{"compound": "Xe", "space_group": "P63/mmc", "system": "at 3 GPa", "method": "r2SCAN+D3(BJ)", "volume [A^3/atom]": 44.1}
{"compound": "L12 ScIr3", "space_group": "Pm-3m", "method": "DFT (LDA)", "volume [A^3/atom]": 14.4}
{"compound": "Zr2VMo3N6", "space_group": "P312", "method": "optB86b-vdW", "volume [A^3/atom]": 10.5}
{"compound": "AlBN2", "space_group": "R3m, no. 160", "method": "CHGNet 0.3.0 (machine-learned potential)", "volume [A^3/atom]": 8.2}
{"compound": "Zr-V-Ru compound ZrV3Ru4", "space_group": "Im-3m, no. 229", "method": "DFT-PBEsol", "volume [A^3/atom]": 14.1}
{"compound": "mercury gallium aluminum selenide (HgGaAlSe4)", "space_group": "I-4, no. 82", "method": "PET-OMAD-S+D3(BJ) (machine-learned potential)", "volume [A^3/atom]": 24.1}
{"compound": "In2Al4P3As3", "space_group": "P3m1, no. 156", "system": "(0001) in-plane biaxial strain of +2%", "method": "DFT-r2SCAN", "volume [A^3/atom]": 24.1}
{"compound": "ordered Si0.625Ge0.375", "space_group": "P1, no. 1", "method": "GFN1-xTB (tight binding)", "volume [A^3/atom]": 21.0}
{"compound": "Y4Au3Cd", "space_group": "P4/mmm", "method": "vdW-DF2", "volume [A^3/atom]": 25.1}
{"compound": "Ge", "space_group": "P-62m, no. 189", "method": "DFT-r2SCAN", "volume [A^3/atom]": 18.9, "measured": "Ge (Fd-3m): volume 22.63 Å³/atom (diffraction)"}
{"compound": "ordered GaP0.8Sb0.2", "space_group": "Imm2, no. 44", "system": "(100) in-plane biaxial strain of +0.5%", "method": "PET-MAD-S 1.6 (machine-learned potential)", "volume [A^3/atom]": 21.9}
{"compound": "lanthanum ruthenium selenide (La2RuSe)", "space_group": "P4/mmm, no. 123", "method": "r2SCAN+SOC", "volume [A^3/atom]": 26.9}
{"compound": "PbB2ZrS3O3", "space_group": "P1", "method": "SevenNet-l3i5 (machine-learned potential)", "volume [A^3/atom]": 17.8}
{"compound": "NaCuZnSnSe4", "space_group": "I-4", "method": "HISS", "volume [A^3/atom]": 25.7}
{"compound": "Si5C", "space_group": "I-4m2, no. 119", "method": "DFT-PBEsol", "volume [A^3/atom]": 16.3}
{"compound": "SbB3As4", "space_group": "P-4m2, no. 115", "method": "GFN1-xTB (tight binding)", "volume [A^3/atom]": 15.7}
{"compound": "Ti3ZnIn2", "space_group": "P4/mmm", "method": "OFR2", "volume [A^3/atom]": 17.4}
{"compound": "CdZn2SeTe2", "space_group": "P3m1", "method": "PBEsol+D3", "volume [A^3/atom]": 27.1}
{"compound": "InGaAsBi", "space_group": "P-4m2, no. 115", "method": "PBEsol+D3", "volume [A^3/atom]": 29.2}
{"compound": "La-Pt-In compound LaPtIn3", "space_group": "I4mm, no. 107", "system": "(001) in-plane biaxial strain of +2%", "method": "DFT-PBEsol", "volume [A^3/atom]": 24.3}
{"compound": "Ir-Al compound IrAl7", "space_group": "Cmmm, no. 65", "method": "PET-OMAD-S (machine-learned potential)", "volume [A^3/atom]": 15.0}
{"compound": "magnesium vanadium iodide (Mg2VI6)", "space_group": "P-31m, no. 162", "method": "rev-vdW-DF2", "volume [A^3/atom]": 33.2}
{"compound": "Nb-Pt compound NbPt2", "space_group": "Immm, no. 71", "system": "under uniaxial strain of +3% in the [010] direction", "method": "DFT-HSE06", "volume [A^3/atom]": 15.8, "measured": "unstrained NbPt2 (Immm): volume 15.60 Å³/atom (diffraction)"}
{"compound": "Ta3Ru", "space_group": "Pm-3n", "method": "DFT-PBEsol", "volume [A^3/atom]": 16.6}
{"compound": "W-Ir-In compound WIr2In", "space_group": "P4/mmm, no. 123", "method": "DFT (LDA)", "volume [A^3/atom]": 15.3}
{"compound": "NbV3CN3", "space_group": "P3m1, no. 156", "method": "DFT-r2SCAN", "volume [A^3/atom]": 9.3}
{"compound": "Ti-Rh-Au compound Ti4Rh3Au5", "space_group": "C2/m, no. 12", "method": "r2SCAN+rVV10", "volume [A^3/atom]": 15.6}
{"compound": "Ir-Ag-Cu-Al compound IrAgCu2Al4", "space_group": "Cmm2, no. 35", "method": "mBEEF", "volume [A^3/atom]": 13.7}
{"compound": "zinc-blende CdTe", "space_group": "F-43m, no. 216", "method": "PET-OMat-S (machine-learned potential)", "volume [A^3/atom]": 36.4, "measured": "volume 34.01 Å³/atom (diffraction)"}
{"compound": "Au2HgGeTe4", "space_group": "I-42m, no. 121", "system": "under uniaxial strain of +1% in the [100] direction", "method": "HISS", "volume [A^3/atom]": 31.1}
{"compound": "AgIn4", "space_group": "C2/m", "method": "DFT-HSE06", "volume [A^3/atom]": 24.3}
{"compound": "vanadium sulfide (VS2)", "space_group": "R-3m, no. 166", "method": "r2SCAN+D3(BJ)", "volume [A^3/atom]": 17.8}